HSE06 predicts that ZrRu2Sb in P4/mmm, #123 has a computed Eg of 0.00 eV.
r2SCAN gives Mg2NBr in R3m, #160 a formation enthalpy of -1.16 eV atom⁻¹.
rMS-RPBEl predicts that Rh6ZnGaSn4 in P6/mmm, #191 has a density of states N(E) averaged over approximately EF ± 0.4 eV of 0.630 states/eV per atom.
r2SCAN predicts that nitrate of potash in R32, #155 has an atomic volume of 17.2 A^3/atom. In the lab, KNO3 (R3m) shows a volume of 15.92 Å³/atom (diffraction).
PBEsol predicts that WTi5N3 in P3m1 (on the lattice of WMo5N3) has a density of states N(E) averaged over approximately EF ± 0.2 eV of 0.892 states/eV per atom.
LDA gives ordered Ge0.25Si0.75 in R3m, #160 (+0.8% equibiaxial strain in (0001)) an atomic volume of 20.8 A^3/atom.
r2SCAN+D3(BJ)-ATM predicts that strontium diiodide in P-62m, #189 has a computed Eg of 3.60 eV.
SevenNet-0 (machine-learned potential) gives TiVIr2O8 in Immm a frequency of the lowest Γ-point optical mode (negative values denote imaginary frequencies) of -74.26 cm^-1.
PBEsol+D3(BJ) predicts that wurtzite BeTe in P63mc has a computed Eg of 2.84 eV. Experiment gives BeTe (F-43m) a band gap of 2.8 eV (indirect).
EAM (force field) gives TaCu2 in I4/mmm, #139 a Debye temperature derived from elastic moduli of 258.5 K.
GLLB-SC predicts that Zn3S2Te in I-4m2 (+1.2% biaxial strain in the (001) plane) has a computed Eg of 2.08 eV.
r2SCAN+rVV10 predicts that IrPt in P4/mmm, #123 (remark: doubtful) has an average band velocity magnitude at EF of 4.401 10⁵ m/s.
r2SCAN+rVV10 gives NbMnTe4 in P2/m, #10 (at the lattice parameters of IrMnTe4) a density of states N(E) averaged over approximately EF ± 0.2 eV of 0.389 states/eV per atom, a spin polarisation near the Fermi level of 65.68 % and a maximum local spin moment of 3.832 μ_B.
HSE06+BSE predicts that RbCsGaF5 in Pmmm has a lowest direct exciton binding energy of 2.006 eV, an E_opt (first bright exciton) of 6.400 eV and a refractive index at 589 nm including excitonic effects of 1.496.
PBEsol predicts that wurtzite zinc monoselenide (+0.5% strain applied along the [11-20] axis) has a frequency of the lowest Γ-point optical mode (negative values denote imaginary frequencies) of 55.17 cm^-1.
PBEsol predicts that full-Heusler ZrRu2Sn has a density of states N(E) averaged over approximately EF ± 0.2 eV of 0.111 states/eV per atom, a VRH shear modulus G of 110.3 GPa, a VRH Young's modulus of 282.3 GPa, a second-order elastic constant C11 of 360.2 GPa, a second-order elastic constant C12 of 140.3 GPa and a second-order elastic constant C44 of 110.5 GPa.
PBEsol predicts that Sc2Zr2Ag in I4/mmm, #139 has an electrical resistivity at 300 K of 60.5 μΩ-cm.
PBEsol gives InGa3PBi3 in Amm2, #38 a formation enthalpy of 0.07 eV atom⁻¹.
LDA gives Hf2SiS6 in P-31m (remark: doubtful: it includes the strain energy of another functional's geometry) a formation enthalpy of -1.30 eV atom⁻¹.
HSE06+BSE predicts that post-perovskite magnesium metagermanate has a refractive index at 589 nm including excitonic effects of 1.925. As measured, MgGeO3 (phase not stated) has a refractive index of 1.755 (at 589 nm, middle principal value).
mTASK predicts that silver aluminium oxide in I-42d, #122 has a computed Eg of 1.90 eV. When AgAlO2 (Pna21) is measured, the band gap is 2.8 eV (powder).
DD-PBE0 gives ordered SrTe0.75S0.25 in Pm-3m, #221 a computed Eg of 2.84 eV.
HSE06 gives Ba2MgInZn2Ga4 in C222, #21 a computed Eg of 0.00 eV.
LDA gives VTl2F4 in I4/mmm, #139 (+0.8% equibiaxial strain in (001)) a computed Eg of 0.00 eV.
r2SCAN predicts that Zr3GeO8 in I-42m, #121 (+1% equibiaxial strain in (110)) has a computed Eg of 4.51 eV.
r2SCAN+rVV10 gives BaAl2PbO6 in R-3, #148 a harmonic mean of the directional hole effective masses of 1.571 m0.
TM predicts that Cs3ClI2 in P-3m1, #164 has a computed Eg of 3.98 eV.
PET-OMat-S (machine-learned potential) predicts that ordered Cs0.5Rb0.5LiTe in P4mm, #99 has a frequency of the lowest Γ-point optical mode (negative values denote imaginary frequencies) of 51.59 cm^-1.
r2SCAN predicts that TaNbPt in Fmmm, #69 has a formation enthalpy of -0.46 eV atom⁻¹.
r2SCAN+D3(BJ) predicts that ZrTeHBr in R3m, #160 has a computed minimum vertical band gap of 2.042 eV.
HSE06+D3(BJ) gives ordered Hf0.5Ti0.5O3 in Pm, #6 (remark: doubtful) a CBM effective mass of 2.69 m0.
r2SCAN predicts that CoPt3 in R-3m, #166 has a net magnetic moment μ of 0.77 μ_B/atom. Measurements on Co0.25Pt0.75 (Pm-3m) find a saturation moment per atom of 0.61 μB.